Simulation summary

crystal & space group & system & measured & method & remark & result \\
\hline
B2 YRh & No. 221 & - & volume 19.77 Å³/atom (diffraction) & TPSS & - & volume 20 Å3/atom \\
delafossite ScCuO2 & R-3m & at 7.5 GPa & ScCuO2 (3-layer polytype, R-3m) at ambient pressure: optical gap 3.88 eV (powder, UV-vis absorption spectra) & revPBE & - & calculated minimum direct band gap 2.216 eV \\
ScYN$_2$ & No. 160 & - & - & DFT-PBEsol & - & second-order elastic constant C$_{33}$ 217.4 GPa; second-order elastic constant C$_{44}$ 25.11 GPa; Poisson's ratio (Hill) 0.383; longitudinal acoustic velocity (polycrystalline average) 6.458 km s⁻¹; polycrystalline transverse sound velocity 2.817 km s⁻¹; elastic Debye temperature θ$_D$ 375.8 K \\
antiperovskite Sr$_3$SnO & No. 221 & - & - & PET-OMAD-S (machine-learned potential) & - & arithmetic mean of the Voigt and Reuss shear moduli 35.89 GPa; polycrystalline Young's modulus (Hill) 86.16 GPa; second-order elastic constant C$_{11}$ 89.40 GPa; second-order elastic constant C$_{12}$ 27.18 GPa; second-order elastic constant C$_{44}$ 39.49 GPa; maximum phonon frequency at Γ (simulation cell) 319.7 1/cm \\
zirconium & No. 225 & - & Zr (hcp, P63/mmc): electron–phonon coupling constant 0.41 & DFT-r2SCAN & - & electron-phonon coupling constant λ 1.306; 300 K electron mean free path 1.929 nm \\
diamond (carbon) & - & at 8 GPa & C (diamond, Fd-3m) at ambient pressure: band gap 5.5 eV (298 K) & GLLB-SC & - & calculated band gap 5.4 eV \\
GePbC$_2$ & No. 115 & - & - & DFT-PBEsol & without LO-TO splitting & top zone-centre optical mode 632 1/cm \\
Nb$_2$TaC$_3$ & No. 164 & - & - & DFT-r2SCAN & - & D(E) averaged from about 0.2 eV below to about 0.2 eV above E$_F$ 0.309 states/eV per atom; arithmetic mean of the Voigt and Reuss shear moduli 216.7 GPa; polycrystalline Young's modulus (Hill) 530.4 GPa; second-order elastic constant C$_{11}$ 596.4 GPa; second-order elastic constant C$_{12}$ 165.8 GPa; second-order elastic constant C$_{13}$ 198.3 GPa \\
MgNiAs & F-43m & - & - & PET-OMAD-S (machine-learned potential) & - & volume 16 Å3/atom \\
Cu2O & Pn-3m & +1.5% biaxial strain in the (001) plane & unstrained Cu2O (Pn-3m): band gap 2.17 eV (yellow series) & DFT-HSE06 & - & calculated minimum direct band gap 2.005 eV \\
Li2CuSb & F-43m & +1% uniaxial strain along [111] & - & PET-OMat-S (machine-learned potential) & - & volume 16 Å3/atom \\
GaBP$_2$ & No. 156 & - & - & DFT-PBEsol & - & cell length a 3.488 Å; cell length c 5.907 Å; D$_{calc}$ 3.801 g/cm^3; avg. NN distance r$_{NN}$ 2.074 Å \\
ordered Si$_{0.5}$Sn$_{0.5}$ & No. 187 & +0.75% biaxial strain in the (0001) plane & - & DFT-HSE06 & - & calculated minimum direct band gap 0.616 eV \\
Ta$_2$RuCu & No. 99 & - & - & PET-OMAD-S (machine-learned potential) & - & arithmetic mean of the Voigt and Reuss shear moduli 73.90 GPa; polycrystalline Young's modulus (Hill) 199.2 GPa; second-order elastic constant C$_{11}$ 267.2 GPa; second-order elastic constant C$_{12}$ 214.7 GPa; second-order elastic constant C$_{13}$ 172.8 GPa; second-order elastic constant C$_{33}$ 308.0 GPa \\
indium monophosphide & - & -1.5% biaxial strain in the (001) plane & unstrained InP (F-43m): volume 25.03 Å³/atom (diffraction) & Vashishta (force field) & - & volume 25 Å3/atom \\
NaNGeO & No. 160 & - & - & DFT-PBEsol & - & calculated band gap 0.4 eV \\